DFT results

| Compound | Symmetry | experimental value | Functional | Volume per atom [Å^3/atom] |
|---|---|---|---|---|
| InBr | Cmcm, no. 63 | volume 32.67 Å³/atom (diffraction) | LAK | 37 |
| PbTaSe₂ | P6̄m2, no. 187 | volume 23.96 Å³/atom (diffraction) | BEEF-vdW | 25 |